First-principles data

ordered NaBr0.75Cl0.25 (space group Pm-3m) (with the lattice vectors of Ag4Br3Cl) was studied in PBEsol, where its calculated direct band gap equals 4.666 eV. BaH2 (barium hydride) (space group Pnma) (uniaxially strained by -1.2% along [100]) was studied in HSE06@PBE, where its calculated direct band gap equals 4.358 eV. A freestanding sheet of Zr3Cl4F2 (uniaxially strained in-plane by -0.75%, normal to a shortest lattice vector) was studied in HSE06@PBE, where its calculated direct band gap equals 1.884 eV. Within HSEsol, Sc2GaN3 (space group I4/mmm) is found to have a calculated direct band gap of 1.544 eV. SrTiO3 (strontium titanium oxide) (space group R3m) was studied in r²SCAN, where its calculated direct band gap equals 3.054 eV. Experiment gives SrTiO3 (perovskite, Pm-3m) a smallest direct gap of 3.75 eV (ellipsometry). Within HSE06, ilmenite MgTiO3 is found to have a calculated direct band gap of 5.171 eV. In experiments on MgTiO3 (R-3), the band gap is 3.7 eV (298 K). Within TPSS, a freestanding sheet of CPH6F is found to have a calculated direct band gap of 4.514 eV. α-quartz SiO2 (space group P3121) was studied in PBEsol, where its calculated direct band gap equals 6.013 eV. When SiO2 (P42/mnm) is measured, the optical gap is 8.75 eV (single crystal, 290 K, optical absorption threshold). SnSi2C3 (space group P3m1) was studied in PBEsol, where its calculated direct band gap equals 2.401 eV. CaCdSSe (space group Pmm2) was studied in HSE06, where its calculated direct band gap equals 2.738 eV. Within r2SCAN0, KPb2PCl2 (space group P-6m2) is found to have a calculated direct band gap of 1.750 eV. 8H-ZnS (uniaxially strained by +2% along [0001], zero transverse strain) was studied in PBE, where its calculated direct band gap equals 1.899 eV. Experiment gives unstrained ZnS (8H, P63mc) a band gap of 3.83 eV. Within HSE06, SrCeO3 (space group P3m1) (-3% biaxial strain in the (0001) plane) is found to have a calculated direct band gap of 3.670 eV. Within PBE, ordered Cs0.5Rb0.5SnBr3 (space group P4/mmm) (biaxial ε∥ = +2%, (100) plane) is found to have a calculated direct band gap of 0.759 eV. Within PBEsol, SrHfO3 (strontium hafnium oxide) (space group P63/mmc) (with the lattice vectors of SrTiO3) is found to have a calculated direct band gap of 3.280 eV. Measurements on SrHfO3 (Pnma) find a band gap of 6.1 eV (film, spectroscopic ellipsometry). H2HfWO6 (space group R-3) was studied in HSE06@PBE, where its calculated direct band gap equals 4.228 eV. Within PBE+D3(BJ), BeGa2O4 (beryllium gallium oxide) (space group P21/m) ((001) biaxial strain, ε∥ = +3.6%, ε⊥ = 0) is found to have a calculated direct band gap of 2.309 eV. Within LDA, xenotime-type ScPO4 (biaxial ε∥ = -0.5%, (001) plane) is found to have a calculated direct band gap of 5.092 eV. Within HSE06@PBE, Zn2NBr (space group Pnma) (+2.4% biaxial strain in the (100) plane) is found to have a calculated direct band gap of 2.846 eV. Measurements on unstrained Zn2NBr (Pna21) find a band gap of 3.28 eV. Within HSEsol, 2H-CuGaO2 (space group P63/mmc) (+1.5% biaxial strain in the (0001) plane) is found to have a calculated direct band gap of 3.362 eV. Experimentally, unstrained CuGaO2 (Pna21) has a band gap of 1.47 eV (powder, diffuse reflectance absorption edge). HfZr2TiO8 (space group Cmmm) (-3% biaxial strain in the (001) plane) was studied in HSE06, where its calculated direct band gap equals 4.241 eV. Within PBE, ordered In0.4Ga0.4Al0.2P (space group R3m) (1 GPa) is found to have a calculated direct band gap of 0.824 eV. Sr2HfGeO6 (space group Fm-3m) was studied in LDA, where its calculated direct band gap equals 4.518 eV. Within LDA, ordered KTa0.5Nb0.5O3 (space group Fm-3m) is found to have a calculated direct band gap of 1.733 eV. Within LDA, a freestanding sheet of MgGeSe2 is found to have a calculated direct band gap of 0.998 eV. Within r²SCAN, calcite LuBO3 (space group R-3c) (with the lattice vectors of InBO3) is found to have a calculated direct band gap of 6.093 eV. B6N5P (space group Cm) was studied in LDA, where its calculated direct band gap equals 2.179 eV. GaAlO3 (gallium aluminum oxide) (space group R3m) (biaxial ε∥ = +1%, (0001) plane) was studied in TPSS, where its calculated direct band gap equals 2.566 eV. Experimentally, GaAlO3 (alloy, R-3c) has a band gap of 6.45 eV (film, XPS energy-loss onset). Within PBEsol, Pb4HgSnTe6 (lead mercury tin telluride) (space group P-3m1) (remark: doubtful: the gap is so narrow that the bands may be crossed or inverted) is found to have a calculated direct band gap of 0.568 eV. ordered LiCl0.5Br0.5 (space group P3m1) ((0001) biaxial strain, ε∥ = +2%, ε⊥ = 0) was studied in B3LYP, where its calculated direct band gap equals 6.730 eV. Within PBEsol, LiBO2 (space group P21/c) (uniaxially strained by -2.25% along [001], zero transverse strain) is found to have a calculated direct band gap of 5.636 eV. When unstrained LiBO2 (P21/c) is measured, the optical gap is 7.56 eV (vacuum-UV transmission cutoff). Within PBE0@PBE, LiF2H (space group R-3m) is found to have a calculated direct band gap of 11.12 eV.